According to rVV10, an ultrathin sheet of MnCl₂ (manganese dichloride) (remark: not the ground state) has a magnetization M of 1.7 Bohr magnetons per atom.

At the PET-MAD-S 1.6 (machine-learned potential) level, the scandium indium aluminum nitride Sc₃InAl₂N₆ (Amm2) shows a volume of 12 Å^3/atom.

At the DFT-LDA level, VSi₃C₄ (P3m1) (cell parameters taken from ZrSi₃C₄) shows a magnetization M of 0.1 Bohr magnetons per atom.

According to DFT (PBE), ordered Cd₀.₂₅Mg₀.₇₅O (Pm) has a computed smallest valence-to-conduction band gap at the same k-point of 1.683 eV.

At the DFT (PBEsol) level, Co9S8 (Fm-3m) (-1% biaxial strain in the (001) plane) shows a volume of 13 Å^3/atom. Measurements on unstrained Co9S8 (Fm-3m) find a volume of 14.39 Å³/atom (diffraction).

According to r2SCAN+rVV10, NbS₂ (niobium disulphide) (P6₃/mmc) has an electronic DOS in a window of about ±0.2 eV centered on the Fermi energy of 0.856 states/eV per atom.

According to WC, Mn3AgZn4 (Cmmm) (on the lattice of Mn3CuZn4) has a magnetization M of 1.0 Bohr magnetons per atom.

According to PBE+D3(BJ), CdI2-type magnesium diiodide (+3.38% shear deformation between [11̄00] and [112̄0]) (remark: without LO-TO splitting) has a maximum zone-center phonon frequency (no LO-TO splitting) of 268 1/cm.

According to DFT (PBEsol), TiMo3Co8 (P-4m2) (on the lattice of TiNb3Co8) has a magnetization M of 0.4 Bohr magnetons per atom.

According to HSE06 hybrid DFT, zinc-blende BP (F-43m) has a computed smallest valence-to-conduction band gap at the same k-point of 4.370 eV. Measurements on BP (F-43m) find a smallest direct gap of 4.25 eV (film, photo- and electroreflectance).

At the DFT (PBEsol) level, rocksalt titanium mononitride (Fm3̄m) shows a single-crystal elastic constant C44 of 169.8 GPa. Experiment gives it a C44 of 163 GPa (cubic).

At the DFT (PBEsol) level, the cobalt platinum nickel silicide Co₂PtNiSi₄ (Pm) (biaxially strained by -1% in the (001) plane) shows a volume of 12 Å^3/atom.

At the HSE06@PBE level, ordered Cd₀.₅Zn₀.₅Te (R3m) shows a computed band gap of 1.3 eV.

According to MACE-MPA-0 (machine-learned potential), BaSrZr2O6 (Fm-3m) (remark: without LO-TO splitting) has a maximum zone-center phonon frequency (no LO-TO splitting) of 780 1/cm.

At the DFT (PBE) level, LuYTi2O6 (P4/mmm) (on the lattice of LuYAl2O6) shows an electronic DOS in a window of about ±0.2 eV centered on the Fermi energy of 0.319 states/eV per atom.

According to DFT (PBEsol), the potassium lanthanum titanium oxide KLaTi₂O₆ (Fm3̄m) has an electron effective mass m* of 0.54 m_e.

According to PET-MAD-S 1.6 (machine-learned potential), Ge₃Sb₄ (P6₃/m) (remark: without LO-TO splitting) has a maximum zone-center phonon frequency (no LO-TO splitting) of 219 1/cm.

According to HSEsol, the lithium silver oxide LiAgO (I4/mmm) (initial symmetry I4/mmm) has a computed smallest valence-to-conduction band gap at the same k-point of 2.902 eV.

At the DFT-LDA level, the cadmium copper gallium oxide Cd₄CuGaO₆ (P2/m) (remark: doubtful) shows an electronic DOS in a window of about ±0.4 eV centered on the Fermi energy of 0.172 states/eV per atom.

At the DFT-LDA level, rocksalt zirconium mononitride (biaxially strained by +3% in the (001) plane) shows a wavenumber of the lowest-lying optical phonon at the Brillouin zone centre (negative if imaginary) of 430.3 1/cm.

At the DFT (PBE) level, GaAlBP₃ (P3m1) shows an enthalpy of formation of -0.2 eV atom⁻¹.

According to r2SCAN meta-GGA, the zirconium silicide Zr₃Si (P4₂/n) has an electronic DOS in a window of about ±0.4 eV centered on the Fermi energy of 0.918 states/eV per atom.

According to GFN1-xTB (tight binding), In3P2As (Cc) has a VRH shear modulus G of 21.10 GPa and an isotropic Young's modulus in the Voigt–Reuss–Hill (VRH) scheme of 56.90 GPa.

According to DFT-LDA, Mg2AgPt (Fm-3m) (at 8 GPa) has an electronic DOS in a window of about ±0.2 eV centered on the Fermi energy of 0.294 states/eV per atom.

At the HSE06@PBE level, wurtzite gallium(III) nitride (P6₃mc) (-1% axial strain in the [112̄0] direction) shows a computed smallest valence-to-conduction band gap at the same k-point of 2.905 eV. Experiment gives unstrained GaN (hexagonal, P63mc) a band gap of 3.45 eV.

According to DFT (PBE), cubic perovskite BaRuO3 (Pm-3m) (at 4 GPa) has an electronic DOS in a window of about ±0.2 eV centered on the Fermi energy of 0.618 states/eV per atom, a degree of spin polarisation around E_F of 1.11 % and a maximum local spin moment of 0.772 μB.

At the r2SCAN meta-GGA level, PdNiAu₂Sn₄ intermetallic (P3̄m1) shows an electronic DOS in a window of about ±0.2 eV centered on the Fermi energy of 0.383 states/eV per atom.

At the DFT (PBE) level, Ta4WZr2C7 (Cm) shows an electronic DOS in a window of about ±0.4 eV centered on the Fermi energy of 0.298 states/eV per atom.

At the DFT-LDA level, ordered Ga₀.₅Al₀.₅N (R3m) ((0001)-plane biaxial strain: +3%, cell clamped out of plane) shows a wavenumber of the lowest-lying optical phonon at the Brillouin zone centre (negative if imaginary) of 183.4 1/cm.

According to DFT (PBEsol), Ca2ZrTiO6 (P4/mmm) (remark: doubtful) has a m_h* (harmonic average over directions) of 1.443 m_e.

According to DFT (PBEsol), ordered W₀.₅Mo₀.₅ (Cmme) (6 GPa) has an a-axis lattice constant of 3.122 angstrom, a lattice constant b of 4.419 angstrom, a lattice parameter c of 8.844 angstrom, a calculated density of 15.23 g/cm³, a mean nearest-neighbour (NN) spacing of 2.699 angstrom and a min. W–1NN distance of 2.705 angstrom.

According to DFT (PBEsol), A7 elemental antimony (-1.2% axial strain in the [0001] direction) (remark: doubtful: the k-mesh, or the interpolation on it, may be too coarse) has an electronic DOS in a window of about ±0.2 eV centered on the Fermi energy of 0.074 states/eV per atom.